First-principles data

compound & symmetry & system & theory & computed band gap E$_g$ [eV] & experiment \\
\hline
BN & P$\bar{6}$m2 & two-dimensional crystal, 2-layer slab & HSE06 & 5.74 & BN (P-6m2): optical gap = 5.83 eV (film, 1 layer, UV-vis absorption) \\
In$_2$Sc$_5$N$_7$ & C2/m & - & BLYP & 0.96 & - \\